PuGe (space group Pnma), +1.5% biaxial strain in the (100) plane, other dimensions held
functional: HSE12
net magnetic moment: 2.91 μB per atom

MnCdAl2 (space group I4/mmm, no. 139)
functional: HSE12s
net magnetic moment: 0.00 μB per atom

BaSc2FeO6 (space group R-3, no. 148)
functional: DFT-LDA
net magnetic moment: 0.20 μB per atom

Zr4VO3N2 (space group R-3m)
functional: GGA-PBEsol
net magnetic moment: 0.20 μB per atom

Co7Ni2 (space group P-31m, no. 162)
functional: GGA-PBEsol
net magnetic moment: 1.39 μB per atom

TaFe2 (space group Fd-3m, no. 227)
functional: BLYP
net magnetic moment: 0.94 μB per atom

YbMn2Sn2 (space group I4/mmm, no. 139)
functional: r²SCAN
remark: not the ground state; 4f moments left out
net magnetic moment: 1.60 μB per atom

TiMnCrO6 (space group P312, no. 149)
functional: GGA-PBEsol
remark: not the ground state
net magnetic moment: 0.56 μB per atom

MnCo (space group Pm-3m, no. 221), +4.5% axial strain along [001] at fixed cross-section
functional: PBEsol+SOC
net magnetic moment: 2.02 μB per atom

Cr6AlSi (space group P4/mmm, no. 123)
functional: PBEsol+SOC
remark: doubtful
net magnetic moment: 0.62 μB per atom

SrVMnP2 (space group I-4m2, no. 119)
functional: rVV10
remark: doubtful
net magnetic moment: 0.30 μB per atom

PdMn (space group P4/mmm, no. 123)
functional: r²SCAN
net magnetic moment: 0.00 μB per atom

VAg3 (space group Pm-3m, no. 221)
functional: WC
net magnetic moment: 0.87 μB per atom

FeS2I (space group C2/m, no. 12), biaxially strained by +4.5% in the (001) plane
functional: r²SCAN
net magnetic moment: 0.02 μB per atom

Cr4MgGa (space group P4/nmm, no. 129), in the Cr4AlGa lattice
functional: r2SCAN+rVV10
remark: doubtful
net magnetic moment: 0.03 μB per atom

Fe5CoSi2 (space group P-4m2)
functional: AM05
net magnetic moment: 1.17 μB per atom

Fe3CoPt4Ni4 (space group Pmm2, no. 25)
functional: GGA-PBEsol
net magnetic moment: 1.20 μB per atom

Mo2VSe4Te2 (space group P3m1, no. 156)
functional: r2SCAN+D3(BJ)
net magnetic moment: 0.11 μB per atom

Eu2SiN2O2 (space group P-3m1), at 2 GPa
functional: r²SCAN
net magnetic moment: 1.71 μB per atom

C6H23N3NiO7Se (space group P-1, no. 2), in the C6H23N3NiO7S lattice
functional: rVV10
net magnetic moment: 0.05 μB per atom

FeCoAl4O8 (space group F-43m), on the lattice of CdCoAl4O8
functional: GGA-PBEsol
net magnetic moment: 0.50 μB per atom

MnPtCu2 (space group I4/mmm, no. 139), UUD spin structure
functional: GGA-PBEsol
net magnetic moment: 0.34 μB per atom

Fe3B2 (space group P4/mbm, no. 127), 1.5 GPa
functional: GGA-PBEsol
net magnetic moment: 1.00 μB per atom

Ir7Co (space group I4/mmm, no. 139)
functional: GGA-PBEsol
net magnetic moment: 0.00 μB per atom

Co2O (space group Pnnm, no. 58)
functional: r2SCAN+SOC
net magnetic moment: 1.37 μB per atom

Ni3Co4Al (space group P4/mmm, no. 123), in the Ti3Co4Al lattice
functional: r²SCAN
net magnetic moment: 1.18 μB per atom

SmCoSi (space group P4/nmm, no. 129)
functional: PBEsol+SOC
net magnetic moment: 1.99 μB per atom

Ta4V2MnFe (space group P4/mmm, no. 123)
functional: r²SCAN
net magnetic moment: 0.03 μB per atom

ilmenite-type nickel titanium oxide
functional: GAM
remark: not the ground state
net magnetic moment: 0.40 μB per atom
lab value: saturation moment per atom 0.446 μB (in a saturating field, 1.5 K, pulsed-field magnetisation)

Mn5Al6 (space group Immm, no. 71)
functional: GGA-PBEsol
net magnetic moment: 0.99 μB per atom

Ru2Ir9Co (space group P4/mmm, no. 123), biaxially strained by +1.2% in the (001) plane
functional: MS1
remark: doubtful
net magnetic moment: 0.14 μB per atom

MnAg3 (space group P4/mmm, no. 123), [110], [001] shear strain component = +3.6%
functional: SOGGA
net magnetic moment: 0.00 μB per atom